| formula | symmetry | system | experimental value | method | remark | result |
|---|---|---|---|---|---|---|
| (010)-oriented Ga2AlAs3 surface | #44 | film 18.3 angstroms in thickness | - | DFT (LDA) | - | ionization potential 5.28 eV |
| ordered MoS0.25Se1.75 | #6 | substitutional antimony impurity at the selenium site (Sb_Se) (site 5 of 7), site fraction 1/14 | - | rev-vdW-DF2 | doubtful: the moment doesn't fit the electron count, so bands are partly filled on this k-mesh | net spin magnetization integrated over the cell 0.864 μB; highest spin magnetic moment among all atomic sites 0.110 μB |
| NbWMo2S8 | Pmm2 | Se substituting for S (site 4 of 4), 1 in 16 | - | GFN1-xTB (tight binding) | - | density of states within about 0.4 eV of the Fermi energy 0.287 states/eV per atom |
| TaSSe | #186 | isolated sheet, 1L | - | vdW-DF-C09 | doubtful | work function Φ 5.81 eV |
| (100)-oriented α-PbO2-type GeO2 surface | - | film 4.3 angstroms in thickness | - | rigid-ion Morse (force field) | - | surface energy σ 2.71 J m⁻² |
| GaAl6P7 | Cm | neutral P vacancy (site 1 of 7), 42-atom cell | - | DFT (LDA) | doubtful: the moment doesn't fit the electron count, so bands are partly filled on this k-mesh | net spin magnetization integrated over the cell 0.644 μB; highest spin magnetic moment among all atomic sites 0.043 μB |
| GaN | - | slab cut parallel to the (001) plane, around 8 Å in thickness | - | DFT-r2SCAN | - | EA 4.10 eV |
| TaSiC2 | #156 | - | - | DFT-PBEsol | - | density of states within about 0.2 eV of the Fermi energy 0.491 states/eV per atom; mean carrier speed at the Fermi energy 3.302 10⁵ m/s |
| NbPt2Si3 | #26 | substitutional hafnium impurity at the niobium site (Hf_Nb), site fraction 1/4 | - | optB88-vdW | - | density of states within about 0.4 eV of the Fermi energy 0.336 states/eV per atom |
| ordered Mg0.5Zn0.5Se | #156 | - | - | DFT-PBE | - | directional harmonic mean hole mass ⟨1/mh*⟩⁻¹ 0.352 m_e |
| Ti3MoAl8 | #44 | neutral aluminum vacancy (V_Al) (site 6 of 8), 24-site supercell | - | DFT-r2SCAN | - | density of states within about 0.4 eV of the Fermi energy 0.526 states/eV per atom |
| HfC | P63/mmc | Sn substituting for Hf, 1 in 16 | - | DFT (LDA) | - | density of states within about 0.4 eV of the Fermi energy 0.104 states/eV per atom |
| A15 Nb3Ge | Pm-3n | As substituting for Ge, 1 in 8 | - | DFT-PBE | - | unit cell dimension a 5.156 Å; avg. dopant–NN distance (12 neighbors) 2.877 Å; volume change per atom -0.133 % |
| beta-MgPd3 | Pm-3m | Ce substituting for Mg, 25% Ce | - | DFT (LDA) | - | density of states within about 0.4 eV of the Fermi energy 0.724 states/eV per atom |
| quartz (SiO2) | #154 | (0001)-oriented surface, film 9.1 angstroms in thickness | SiO2 (quartz, P3121): mean surface energy 0.78 J/m² (powder) | PBE+D3(BJ) | doubtful: it includes the strain energy of another functional's geometry | surface energy σ 2.42 J m⁻² |
| ordered Hf0.75Zr0.25S2 | #12 | neutral hafnium vacancy (V_Hf) (site 2 of 2), 24-atom supercell, referenced to the pure elements | - | MACE-MPA-0 (machine-learned potential) | doubtful: it includes the strain energy of another functional's geometry | defect formation enthalpy ΔHf 8.99 eV |
| In2SiGeO7 | Cm | - | - | MACE-MPA-0 (machine-learned potential) | - | volume 12.9 Å3/atom |
| InAs | - | - | longitudinal speed of sound 4.35 km/s, transverse speed of sound 2.35 km/s, Debye temperature 249 K (sphalerite, 0 K) | PET-MAD-S 1.6 (machine-learned potential) | - | polycrystalline longitudinal elastic wave velocity vl 3.948 km/s; polycrystalline transverse sound velocity 2.057 km/s; θD from the mean sound velocity 224.6 K |
| ZnSn3O4 | #107 | isolated sheet, N = 3 layers | - | PBE+D3(BJ) | - | cleavage energy 0.50 J m⁻² |
| (110)-oriented rock-salt CaS surface | #225 | film 10.0 angstroms in thickness | - | DFT-PBEsol | - | ⟨dNN⟩ 2.747 Å; film thickness t from the outermost nuclear positions 7.964 Å; shortest interatomic distance 2.697 Å |
| ordered GaTe0.5Se0.5 | #8 | - | - | DFT-r2SCAN | doubtful: it includes the strain energy of another functional's geometry | formation energy per atom -0.54 eV atom⁻¹ |
| BiTeI | #156 | - | - | DFT (LDA) | - | electron effective mass m* 0.39 m_e |
| ZrHf5N6 | #12 | - | - | DFT-PBEsol | - | density of states within about 0.4 eV of the Fermi energy 0.279 states/eV per atom |
| GeBi2Te4 | - | substitutional lead impurity at the bismuth site (Pb_Bi) in a sheet, +1% in-plane biaxial strain, 1 in 8 substituted | - | DFT-HSE06 | doubtful: the k-mesh, or the interpolation on it, may be too coarse | work function Φ 5.50 eV |
| InGa2Sb3 | P3m1 | neutral Ga vacancy (site 2 of 2), 24-atom cell | - | DFT-PBE | - | average outward movement of the atoms coordinating the defect site -0.272 Å; maximum host-atom displacement 0.399 Å |
| In2GaAlO6 | #146 | neutral aluminum on the indium site (Al_In) (site 1 of 2), 40-atom supercell, referenced to the pure elements | - | PBE+D3 | doubtful: it includes the strain energy of another functional's geometry | defect formation enthalpy ΔHf -3.32 eV |
| Bi2Te2Se | #166 | isolated sheet, N = 2 layers | - | HSE06@PBE | - | ionization potential 5.19 eV |
| AuCd | #187 | - | AuCd (phase not stated): formation enthalpy -9.28 kcal/mol (298.15 K) | PBE+D3 | doubtful: it includes the strain energy of another functional's geometry | formation energy per atom -0.22 eV atom⁻¹ |
| BaFe2TiO6 | #146 | substitutional antimony impurity at the titanium site (Sb_Ti), site fraction 1/4 | - | DFT-PBE | doubtful | net spin magnetization integrated over the cell 0.192 μB; highest spin magnetic moment among all atomic sites 3.691 μB |
| LaMnSi | P4/nmm | - | ordered moment 3.27 μB (for Mn, at 1.4 K, by neutron diffraction, on a polycrystal) | DFT-PBEsol | - | density of states within about 0.4 eV of the Fermi energy 0.863 states/eV per atom; spin polarisation of the electronic states near the Fermi level -46.92 %; highest spin magnetic moment among all atomic sites 1.830 μB |
| Fe3Ge | - | slab cut parallel to the (111) plane, ca. 8 Å thick, outermost iron exchanged for platinum | - | DFT-PBEsol | - | density of states within about 0.2 eV of the Fermi energy 0.669 states/eV per atom; spin polarisation of the electronic states near the Fermi level -67.55 %; highest spin magnetic moment among all atomic sites 2.253 μB |
| (010)-oriented IrMoO5 surface | #38 | film 9.8 angstroms in thickness | - | DFT-PBE | - | surface energy σ 0.63 J m⁻² |